First-principles data

We ran HISS on monoclinic C6FI2N3O6 (C2) (under 2 GPa) and found that its calculated Eg^dir is 3.161 eV. In experiments on TiAl2 (Cmmm), the volume is 16.09 Å³/atom (diffraction). We ran DFT (PBEsol) on TiAl2 (Cmmm) and found that its mean atomic volume is 16 A^3/atom. When hexagonal AmCl3 (P63/m) is calculated with DFT (PBEsol), the Voigt–Reuss–Hill shear modulus is 20.89 GPa, the isotropic Young's modulus in the Voigt–Reuss–Hill (VRH) scheme is 53.07 GPa, the elastic stiffness coefficient c11 is 55.37 GPa, the elastic stiffness coefficient c12 is 19.93 GPa, the elastic stiffness coefficient c13 is 33.29 GPa and the elastic stiffness coefficient c33 is 73.89 GPa. We ran DFT (PBEsol) on monoclinic Sr3Ca3HfO8 (C2/m) (uniaxial strain ∥ [001]: -1%) and found that its electron effective mass m* is 0.66 m0. We ran r2SCAN meta-GGA on rhombohedral AgSn2Sb (R-3m) (biaxially strained by -1.5% in the (0001) plane) and found that its mean atomic volume is 26 A^3/atom. When tetragonal Ti2Si (I4/mcm) is calculated with PET-OMat-S (machine-learned potential), the bulk elastic modulus is 141 GPa. We ran r2SCAN meta-GGA on Al4PAs3 (Amm2) (on the lattice of Ga4PAs3) and found that its harmonic mean of the directional hole effective masses is 0.288 m0. When trigonal Ho2CN2O2 (P-3m1) (under 20 GPa) is calculated with r2SCAN meta-GGA, the mean atomic volume is 12 A^3/atom. When monoclinic BaCaCu8As4 (C2/m) (in the unit cell of BaCaCu8P4) is calculated with HSE06 hybrid DFT, the calculated VBM–CBM gap is 0.0 eV. When tetragonal Cd4SSe2Te (P4/mmm) (under 4.5 GPa) is calculated with DFT (PBEsol), the N(E) within ~0.2 eV of EF is 0.185 states/eV per atom. We ran EAM (force field) on tetragonal TaMo8 (I4/mmm) and found that its wavenumber of the lowest-lying optical phonon at the Brillouin zone centre (negative if imaginary) is 112.6 1/cm. We ran HSE06+D3(BJ) on monoclinic In4PbGe3Te4 (Pm) (biaxially strained by +2.25% in the (001) plane) and found that its mean atomic volume is 32 A^3/atom.